Simulation summary

MACE-MPA-0 (machine-learned potential) gives the bismuth aluminum oxide BiAlO3 (space group Pcca, #54) a volume of 14 Å³ per atom.
In experiments on Mg5Ga2 (Ibam), the volume is 20.68 Å³/atom (diffraction). DFT-PBEsol gives pentamagnesium digallide (Mg5Ga2) (space group C2/c, #15) a volume of 20 Å³ per atom.
PET-OMat-S (machine-learned potential) predicts that the Ru-Co-Ni compound RuCo4Ni2 (space group I4mm, #107) has a volume of 11 Å³ per atom.
DFT-r2SCAN predicts that GdNi4Ge (space group Cmmm) has a volume of 14 Å³ per atom.
MACE-MPA-0 (machine-learned potential) predicts that the La-Y-Al compound LaY5Al4 (space group P4/mmm, #123) has a volume of 26 Å³ per atom.
In experiments on ScBiO3 (C2), the volume is 13.73 Å³/atom (diffraction). DFT-r2SCAN gives the scandium bismuth oxide ScBiO3 (space group P21/c, #14) a volume of 14 Å³ per atom.
GFN1-xTB (tight binding) gives the Nb-Zr compound Nb8Zr (space group C2/m, #12) a volume of 20 Å³ per atom.
MACE-MPA-0 (machine-learned potential) gives the Cr-Co compound Cr3Co (space group Immm, #71) a volume of 11 Å³ per atom.
MACE-MPA-0 (machine-learned potential) gives Ag3SiTe4 (space group I-42m) a volume of 32 Å³ per atom.
DFT-HSE06 predicts that the rubidium chloride RbCl3 (space group P-1, #2) has a volume of 43 Å³ per atom.
DFT-PBEsol gives Pb8Te (space group I4/mmm) a volume of 30 Å³ per atom.
DFT-HSE06 predicts that the hafnium titanium arsenide HfTiAs (space group I4/mmm, #139) has a volume of 17 Å³ per atom.
SG4 predicts that Na2ScSbSe2S2 (space group P2/m, #10) has a volume of 22 Å³ per atom.
DFT-r2SCAN predicts that the Fe-Co-Ni compound FeCo3Ni3 (space group P63/m, #176) has a volume of 11 Å³ per atom.
DFT-r2SCAN gives ordered LaP0.5As0.5 (space group R-3m, #166) a volume of 29 Å³ per atom.
DFT-r2SCAN predicts that the Au-Cd-Ga compound Au7Cd2Ga2 (space group C2/m, #12) has a volume of 19 Å³ per atom.